## rhombohedral Al4AsP3 in R-3m
GGA-PBEsol results
atomic volume: 16.5 Å³ per atom

## La2Ni3PdAs4 in C222
r²SCAN results
atomic volume: 17.9 Å³ per atom

## monoclinic BiSbSe2Te in P2_1/m, under an applied pressure of 2 GPa
rVV10 results
atomic volume: 29.7 Å³ per atom

## tetragonal Au3NbW2 in P4/mmm
r2SCAN+SOC results
atomic volume: 16.5 Å³ per atom

## tetragonal AuPd3 in I4/mmm
EAM (force field) results
atomic volume: 15.3 Å³ per atom

## hexagonal Mg5O6Zn in P-6m2, under an applied pressure of 2 GPa
DFT-LDA results
atomic volume: 10.7 Å³ per atom

## Zn2HgO3 in R-3m
SevenNet-0 (machine-learned potential) results
atomic volume: 12.7 Å³ per atom

## GeSiC in P3m1, -1% uniaxial strain along [0001]
r2SCAN+SOC results
atomic volume: 14.0 Å³ per atom

## Ag2InAlS2Se2 in P1
HSE results
atomic volume: 24.7 Å³ per atom

## W4AlC in I422
MS-PBEl results
atomic volume: 13.4 Å³ per atom

## orthorhombic AlGaNi4Sn2 in Pmmm
MACE-MPA-0 (machine-learned potential) results
atomic volume: 14.2 Å³ per atom

## tetragonal AuC2Rb in P4_2/mmc
WC results
atomic volume: 26.4 Å³ per atom

## tetragonal NaO2Tb in I4_1/amd, (001) biaxial strain, ε = -1%
PET-OMat-S (machine-learned potential) results
atomic volume: 14.0 Å³ per atom

## Ba2MgInAu4Zn4 in C2/m
r2SCAN+D4 results
atomic volume: 22.5 Å³ per atom

## tetragonal InO in I4/mmm
r²SCAN results
atomic volume: 18.3 Å³ per atom

## tetragonal InIr3 in I4/mmm
r²SCAN results
atomic volume: 15.4 Å³ per atom

## orthorhombic AgMg3Zn2 in Amm2
OFR2 results
atomic volume: 17.2 Å³ per atom

## open-framework Si (Si24), uniaxially strained by -1.6% along [010]
spline MEAM (force field) results
atomic volume: 21.0 Å³ per atom
lab value: unstrained Si (Fd-3m): volume 20.02 Å³/atom (diffraction)

## tetragonal AuBaGaGe2 in I-4m2
optPBE-vdW results
atomic volume: 23.8 Å³ per atom

## tetragonal HfSiZn2 in P4/mmm
vdW-DF2 results
atomic volume: 17.3 Å³ per atom

## ferroelectric LiNbO3 in R3c
PET-OMat-S (machine-learned potential) results
atomic volume: 11.1 Å³ per atom
lab value: volume 10.62 Å³/atom (diffraction)

## tetragonal Ba3Lu2O7 in I4/mmm, under an applied pressure of 12 GPa
PET-MAD-S 1.6 (machine-learned potential) results
atomic volume: 15.1 Å³ per atom

## monoclinic S3SeTiZr in Pm
HSE06+D3 results
atomic volume: 22.0 Å³ per atom

## Sn3Te in P4/mmm
MACE-MPA-0 (machine-learned potential) results
atomic volume: 30.5 Å³ per atom